Simulation summary

Crystal & Space group & Case & observed & Theory & Remark & Result \\
\hline
barium gold germanide BaAuGe$_{2}$ & Cmcm & - & - & DFT-PBEsol & - & V/N 24 Å³/atom \\
Ba4Hf3S10 & I4/mmm & In substituting for Hf (site 2 of 2), 1 in 6 & - & DFT-r2SCAN & - & cell parameter a 4.986 Å; lattice constant c 35.60 Å; ⟨d$_{NN}$⟩ (dopant site, 6-fold coordination) 2.567 Å; per-atom volume change ΔV/V$_{0}$ 0.566 % \\
scandium gallium aluminum nitride Sc$_{2}$GaAlN$_{4}$ & C2/m & - & - & DFT-PBEsol & - & hole conductivity effective mass (directional harmonic mean) 0.597 mₑ; Voigt–Reuss–Hill shear modulus 133.6 GPa; Hill-averaged Young's modulus 334.8 GPa; Poisson's ratio ν$_{H}$ in the Hill approximation 0.253; polycrystalline longitudinal sound velocity 8.959 km s⁻¹ \\
CdI2-type HfTe$_{2}$ & - & ruthenium dopant on a hafnium site ($\mathrm{Ru_{Hf}}$), 1 in 9 & - & SOGGA & doubtful: it includes the strain energy of another functional's geometry & ΔE$_{sub}$ 2.3 eV \\
platinum copper antimonide Pt$_{6}$Cu$_{5}$Sb & - & (001) film, about 12 Å thick (on the ordered crystal's own axes) & - & DFT-r2SCAN & - & density of states within about 0.2 eV of the Fermi energy 0.429 states/eV per atom \\
zirconium tantalum silicide Zr$_{5}$TaSi$_{4}$ & P4/m & neutral silicon self-interstitial ($\mathrm{Si_{i}}$), 30-atom cell & - & DFT-HSE06 & - & density of states within about 0.4 eV of the Fermi energy 0.394 states/eV per atom \\
tin cadmium mercury selenide Sn$_{2}$CdHgSe$_{4}$ & Pm & - & - & r2SCAN+D3(BJ) & doubtful: two programs disagree under rev-vdW-DF2 & V/N 30 Å³/atom \\
potassium lead oxide K$_{2}$Pb$_{2}$O$_{3}$ & I2$_{1}$3 & gallium dopant on a lead site ($\mathrm{Ga_{Pb}}$), 1 in 8 & - & SCAN & doubtful: it includes the strain energy of another functional's geometry & ΔE$_{sub}$ -0.1 eV \\
(11-20)-oriented Cd$_{5}$S$_{4}$Se surface & R-3m & 3.8 Å film & - & DFT-r2SCAN & - & E$_{vac}$ − E$_{CBM}$ 4.2 eV \\
Mg2AuSn & P4/mmm & (110) surface, 6.9 Å film & - & PET-OMat-S (machine-learned potential) & - & E$_{surf}$ 0.6 J/m2 \\
zircon-type YVO$_{4}$ & - & cerium dopant on an yttrium site ($\mathrm{Ce_{Y}}$), 1 in 6 & undoped YVO4 (zircon, I41/amd): band gap = 3.8 eV (single crystal, optical absorption and reflectance) & DD-PBE0 & - & computed widest gap in the density of states around E$_{F}$ 3.432 eV; computed electronic gap between occupied and empty levels 1.738 eV; total magnetization of the cell 1 μB; maximum local spin moment 0.959 μB \\
Hf$_{4}$ZrS$_{4}$Se$_{6}$ & Cm & sheet, 2 layers & - & r2SCAN+rVV10+SOC & - & computed bandgap 0.9 eV \\